Simulation summary

* EuInAlGe2 (space group P3m1): PET-OMat-S (machine-learned potential) arithmetic mean of the Voigt and Reuss shear moduli 25.20 GPa, Hill-averaged Young's modulus 64.94 GPa, stiffness matrix element C11 89.11 GPa, stiffness matrix element C12 29.47 GPa, stiffness matrix element C13 35.75 GPa, stiffness matrix element C33 80.65 GPa
* Ca2Al3Ge (space group P-6m2): r2SCAN ρ0 × λ (∥ c) 48.34 10⁻¹⁶ Ω m²
* AgMg2InO4 (space group I-42m): HSE06 E_form -1.81 eV/atom
* PbHg2TeSSe (space group P21), fixed CdHg2TeSSe cell: PBEsol (remark: without LO-TO splitting) maximum zone-center phonon frequency (no LO-TO splitting) 309 cm⁻¹
* cubic BAs (space group F-43m), -1% uniaxial strain along [001]: WC atomic volume 13.5 Å³ per atom [experimental value: unstrained BAs (F-43m): volume = 13.63 Å³/atom (diffraction)]
* AuAl (space group P4/nmm): PBEsol density of electronic states g(E) within roughly 0.4 eV on either side of the Fermi level 0.276 states/eV per atom
* Mg2CdZnS4 (space group Amm2): r2SCAN calculated density 3.267 g/cc, mean nearest-neighbour distance 2.404 Å, length of lattice vector a 3.992 Å, lattice parameter b 8.023 Å, c-axis length 11.26 Å, average distance between S and its 4 nearest neighbours 2.447 Å
* PtAu2Zn (space group Cmm2): r²SCAN+D3(BJ) density of electronic states g(E) within roughly 0.4 eV on either side of the Fermi level 0.281 states/eV per atom
* Hf5Ni3 (space group P4/mmm): SCAN calculated electronic band gap 0.00 eV
* Ti2VIr2CuGa2 (space group P-4m2): HSE06 calculated electronic band gap 0.00 eV
* Cd2GeSiP4 (space group I-4), under an applied pressure of 3 GPa: r2SCAN (remark: without LO-TO splitting) maximum zone-center phonon frequency (no LO-TO splitting) 486 cm⁻¹
* SrAg2Al (space group R-3m): r²SCAN+SOC density of electronic states g(E) within roughly 0.2 eV on either side of the Fermi level 0.461 states/eV per atom, Fermi velocity averaged over the Fermi surface 7.445 10⁵ m/s
* MgPb3SnS5 (space group R3m): B3LYP atomic volume 25.7 Å³ per atom
* Ag2CdGeS4 (space group I-42m), -2% uniaxial strain parallel to [100]: GLLB-SC calculated electronic band gap 1.57 eV [experimental value: unstrained Ag2CdGeS4 (orthorhombic): band gap = 2.32 eV]
* Ti2TaVGe2 (space group P-4m2): HSE06 calculated electronic band gap 0.00 eV
* AlNbMo4 (space group P-3m1): rev-vdW-DF2 density of electronic states g(E) within roughly 0.2 eV on either side of the Fermi level 0.827 states/eV per atom